TM run on zirconium tin sulfide (ZrSn4S10), substitutional P on the S site (site 2 of 5) in a sheet, sublattice concentration 1/20 (remark: doubtful) finished: E_vac − E_CBM = 5.9 eV
mBEEF run on AgAl intermetallic (I4mm) finished: DOS within ~0.4 eV of E_F = 0.347 states/eV per atom
AM05 run on PdAl intermetallic (P2_13), substitutional Ni on the Pd site, sublattice concentration 1/16 finished: DOS within ~0.4 eV of E_F = 0.282 states/eV per atom
rev-vdW-DF2 run on HfIn2 intermetallic, film, in (001) orientation,, about 13 Å thick, with aluminum in place of the outermost indium finished: vacuum work function = 4.1 eV
r²SCAN+rVV10+SOC run on Nb4Mo5 intermetallic (I4/mmm) finished: DOS within ~0.4 eV of E_F = 0.577 states/eV per atom
DFT-r2SCAN run on MAX-phase Ti2GaC, substitutional Hf on the Ti site, sublattice concentration 1/16 finished: a-axis lattice constant = 3.083 Å, c = 13.39 Å, average distance from the impurity site to the 3 nearest atoms = 2.214 Å, change in average atomic volume = 1.246 %
SevenNet-0 (machine-learned potential) run on Cd2ZnSSe2 (Cmc2_1) finished: ΔE_f = -0.7 eV/atom
DFT (LDA) run on Fe3Co4Ni5 (P2/m), neutral Ni vacancy (site 1 of 3), 24-atom cell finished: DOS within ~0.4 eV of E_F = 1.038 states/eV per atom, near-E_F spin polarization = -36.04 %, net spin magnetic moment per cell = 33.67 Bohr magnetons, maximum site-projected spin moment = 2.661 Bohr magnetons
PET-MAD-S 1.6 (machine-learned potential) run on TaNbSi2P2 (P4mm), neutral Si vacancy, 24-atom cell, μ_i = μ_i(pure element) finished: formation energy = 1.5 eV
DFT-r2SCAN run on hexagonal germanium dioxide finished: cell volume per atom = 14 Å^3/atom; vs measured: volume = 13.54 Å³/atom (298 K, diffraction)
DFT-r2SCAN run on La5Ag2In intermetallic (I4/mcm), neutral La self-interstitial, 32-atom cell, μ_i = μ_i(pure element) finished: formation energy = 1.0 eV
MACE-MPA-0 (machine-learned potential) run on strontium silver copper phosphide (Sr2AgCu3P4) (C222), substitutional Au on the Cu site (5-fold site), sublattice concentration 1/9 finished: energy of substitution = 0.3 eV
r²SCAN+D3(BJ) run on ytterbium oxybromide (YbOBr) (P4/nmm), substitutional Cl on the Br site, sublattice concentration 1/8 finished: energy of substitution = -0.3 eV
DFT-HSE06 run on H2V2O5 (C2/m), (100) surface, film thickness 6.0 Å finished: E_vac − E_CBM = 4.4 eV
DFT-PBEsol run on RhNi3 intermetallic (Pmmn) finished: softest optical mode frequency at q = 0 (negative if unstable) = 127.9 cm-1
DFT-r2SCAN run on Ag3VTe4 (P-43m), As substituting for Te, 1 in 16 finished: a-axis lattice constant = 6.384 Å, average distance from the impurity site to the 4 nearest atoms = 2.489 Å, change in average atomic volume = -1.156 %
r²SCAN+rVV10 run on strontium lanthanum nickel oxide (SrLaNiO4) (I4mm), substitutional Cd on the Ni site, sublattice concentration 1/5 finished: DOS within ~0.4 eV of E_F = 0.102 states/eV per atom, near-E_F spin polarization = 95.73 %, net spin magnetic moment per cell = 3 Bohr magnetons, maximum site-projected spin moment = 0.787 Bohr magnetons
PET-OMAD-S (machine-learned potential) run on Tl2ZrSe3 (P21/m) finished: softest optical mode frequency at q = 0 (negative if unstable) = 28.07 cm-1
HSE12 run on CrCoP (Pnma) finished: DOS within ~0.4 eV of E_F = 0.108 states/eV per atom, near-E_F spin polarization = 34.02 %, maximum site-projected spin moment = 3.001 Bohr magnetons
DFT (LDA) run on MgCu4In intermetallic (F-43m), substitutional Al on the In site, sublattice concentration 1/4 finished: energy of substitution = -0.1 eV
DFT-PBEsol run on CdIn4Sb4S (R3m) (remark: without LO-TO splitting) finished: ω_max(Γ) = 287 cm-1
rev-vdW-DF2 run on lanthanum platinum indium germanide (La2Pt3InGe4) (P-4m2), neutral Ge vacancy (site 3 of 3), cell size N_atoms = 30 finished: DOS within ~0.4 eV of E_F = 0.410 states/eV per atom
DFT-HSE06 run on LiLa2CuO2S2 (P-4m2), neutral Cu vacancy, cell size N_atoms = 32 finished: calculated max. energy gap near E_F = 3.534 eV, calculated energy of the lowest unoccupied state relative to the highest occupied state = 0.000 eV
DFT (LDA) run on Nb2Cr3Al (R-3m) finished: DOS within ~0.4 eV of E_F = 0.666 states/eV per atom
HISS run on Mg5Al9 intermetallic (R-3m), neutral Al-on-Mg antisite defect (16-fold site), cell size N_atoms = 56 finished: DOS within ~0.4 eV of E_F = 0.344 states/eV per atom
DFT-r2SCAN run on MoIr3Al2 intermetallic (P4/mmm), (110) surface, film thickness 10.2 Å finished: DOS within ~0.2 eV of E_F = 0.582 states/eV per atom
DFT-r2SCAN run on Sc6Si2Te3Se (P-1), neutral Te vacancy (site 2 of 2), 36-atom cell, μ_i = μ_i(pure element) finished: formation energy = 3.8 eV
rVV10 run on Sn2GeCl8 (P21/c) finished: electron effective mass = 2.64 m0
AM05 run on Y3TiGa12 intermetallic (P4/mmm) finished: DOS within ~0.4 eV of E_F = 0.418 states/eV per atom
DFT-r2SCAN run on vanadium(III) oxyfluoride (VOF) (Pnma), (100) surface, film thickness 10.5 Å finished: maximum site-projected spin moment = 1.721 Bohr magnetons
DFT-HSE06 run on K2NiF4-type dicalcium silicate, substitutional Pd on the Ca site, 10% Pd-doped finished: calculated max. energy gap near E_F = 2.925 eV, calculated energy of the lowest unoccupied state relative to the highest occupied state = 2.650 eV, net spin magnetic moment per cell = 2 Bohr magnetons, maximum site-projected spin moment = 1.384 Bohr magnetons
Hartree-Fock run on KNbO3 (P4mm) finished: calculated max. energy gap near E_F = 11.19 eV, calculated energy of the lowest unoccupied state relative to the highest occupied state = 11.19 eV